Computed values

compound & symmetry & case & functional & remark & result & measured \\
\hline
Li₂GaPTe & - & (110) surface slab, with a thickness of about 10 Å, orientation given in the ordered crystal's own axes & revPBE & - & DOS near EF (about ±0.2 eV) 0.241 states/eV per atom & - \\
MgSc₂Ga₂(1 0 0) slab & P4/mbm, No. 127 & t_film = 3.6 Å & PBEsol & - & surface energy 1.52 J m-2 & - \\
GaAl₄As₄Sb & R3m, No. 160 & - & PBEsol & - & cell parameter a 4.076 Å; c 49.92 Å; D_calc 4.155 g/cc; mean distance to the closest neighbouring atom 2.471 Å; smallest interatomic separation 2.445 Å & - \\
ScTaGa2As2 & F222 & - & PBEsol & - & cell parameter a 5.083 Å; lattice constant b 8.759 Å; c 8.968 Å; D_calc 8.570 g/cc; mean distance to the closest neighbouring atom 2.671 Å; average distance from Sc to its 10 nearest neighbors 2.828 Å & - \\
YGa2AlN4 & Pm & - & revPBE & doubtful: it includes the strain energy of another functional's geometry & formation enthalpy -0.63 eV/atom & - \\
CoPdSi₂ & P2₁, No. 4 & - & PBEsol & - & DOS at EF 0.442 states/eV per atom & - \\
ordered Hf₀.₈Zr₀.₂N & Immm, No. 71 & - & optB88-vdW & - & DOS near EF (about ±0.2 eV) 0.290 states/eV per atom & - \\
cotunnite-type SrH2 & Pnma & (001) surface, 18.0 Å film & r²SCAN & - & extent of the slab's atomic coordinates along the surface normal 16.79 Å; smallest interatomic separation 2.390 Å & - \\
BiTeI & P6₃mc, No. 186 & Se dopant on an I site, 1 out of 8 & PBEsol+D3(BJ) & doubtful: the moment doesn't fit the electron count, so bands are partly filled on this k-mesh & cell spin magnetic moment 0.810 μ_B; max. atomic spin moment ms 0.123 μ_B & - \\
In₅GaS₆ & - & Zn dopant on an In site (site 2 of 3) in a sheet, 1 out of 15 & PBEsol & doubtful & work function φ 6.00 eV & - \\
Sb₂SeTe₂ & - & N dopant on a Se site (6-fold site) in a sheet, 1 out of 4 & LDA & - & cell parameter a 4.035 Å; lattice constant b 7.223 Å; thickness between the outermost atoms 7.308 Å; average bond length at the dopant site (6 nearest neighbors) 2.823 Å; change in the in-plane area per atom -1.258 % & - \\
Mo₃WS₅Se₃ & P3m1, No. 156 & neutral antisite W on the Mo sublattice (site 3 of 3), pure-element reservoirs, 36-atom supercell & PET-OMat-S+D3(BJ) (machine-learned potential) & - & formation energy E_f 0.30 eV & - \\
wurtzite ZnS & P6₃mc, No. 186 & - & PBEsol & - & volume per atom 19.2 Å3/atom & volume 19.81 Å³/atom (diffraction) \\
AlTaO₄(0 0 1) slab & P2/c, No. 13 & t_film = 9.8 Å & PBEsol & - & surface energy 1.65 J m-2 & - \\
rhombohedral GeSe(112̄0) slab & - & t_film = 7.8 Å & PBE & - & calculated bandgap energy 0.75 eV & bulk GeSe (orthorhombic): band gap 1.2 eV (approximate value) \\
Cu₂InAlO₄(112̄0) slab & P3̄m1, No. 164 & t_film = 7.8 Å & PBE+U+D3(BJ) & - & ionization potential (IP) 4.77 eV & - \\
W & - & (110) film, about 11 Å thick, with Ti for the outermost W & PBE & - & DOS near EF (about ±0.2 eV) 1.103 states/eV per atom; spin polarization near the Fermi level 0.63 %; max. atomic spin moment ms 0.361 μ_B & - \\
MgCdZn₂O₄ & Amm2, No. 38 & - & PBEsol & - & formation enthalpy -1.61 eV/atom & - \\
monoclinic HfO₂(0 1 0) slab & P2₁/c, No. 14 & t_film = 10.3 Å & LAK & doubtful: it includes the strain energy of another functional's geometry & surface energy 2.95 J m-2 & - \\
hcp Pb(0001) slab & P6₃/mmc, No. 194 & t_film = 11.7 Å & r²SCAN & - & DOS near EF (about ±0.2 eV) 0.501 states/eV per atom & - \\
SnGeNBr & - & sheet & HSEsol & - & electron affinity χ 4.42 eV & - \\
CoNiCu & P3m1 & (11-20) surface, 3.7 Å film & PBEsol & - & DOS near EF (about ±0.2 eV) 1.308 states/eV per atom; spin polarization near the Fermi level -73.96 %; max. atomic spin moment ms 1.891 μ_B & - \\
InP(1 1 0) slab & - & t_film = 10.3 Å & PET-MAD-S 1.6+D3(BJ) (machine-learned potential) & - & surface energy 0.87 J m-2 & surface energy 0.86 J/m² (single crystal, (110) face, indentation bend fracture) \\
12R-PbI2 & R-3m & sheet, 2 layers & PBE+D3(BJ) & - & ionization potential (IP) 6.24 eV & - \\
Sb₂Te₃ & R3̄m, No. 166 & two-dimensional crystal, N = 2 layers & r²SCAN & - & electron affinity χ 4.16 eV & - \\
CdTe(1 1 0) slab & - & t_film = 7.0 Å & PBEsol+D3(BJ) & - & ionization potential (IP) 5.33 eV & ionisation energy 5.78 eV ((110) face) \\
AlN & F-43m & Fe substituting for Al, 1 in 27 & r²SCAN & - & energy of substitution 3.61 eV & - \\
monoclinic ZrO₂(0 1 0) slab & - & t_film = 10.5 Å & PBEsol & doubtful: it includes the strain energy of another functional's geometry & surface energy 2.39 J m-2 & ZrO2 (monoclinic, P21/c): mean surface energy 2.9 J/m² (surface enthalpy, hydrated surface, averaged over facets, calorimetry on nanoparticles) \\
3R-WS₂ & R3m, No. 160 & two-dimensional crystal, N = 3 layers & PET-OMat-S+D3(BJ) (machine-learned potential) & - & cleavage energy Ecl 0.54 J m-2 & - \\
HfSiO4 & I41/amd & - & SevenNet-l3i5+D3(BJ) (machine-learned potential) & - & volume per atom 10.8 Å3/atom & volume 10.73 Å³/atom (diffraction) \\
Si₂GeN₄(0 1 0) slab & P2₁/m, No. 11 & t_film = 5.9 Å & PBEsol & - & mean distance to the closest neighbouring atom 1.692 Å; extent of the slab's atomic coordinates along the surface normal 4.953 Å; smallest interatomic separation 1.613 Å & - \\
In₂Al₃P₂As₃(112̄0) slab & R3m, No. 160 & t_film = 4.1 Å & PBEsol & - & ionization potential (IP) 5.58 eV & - \\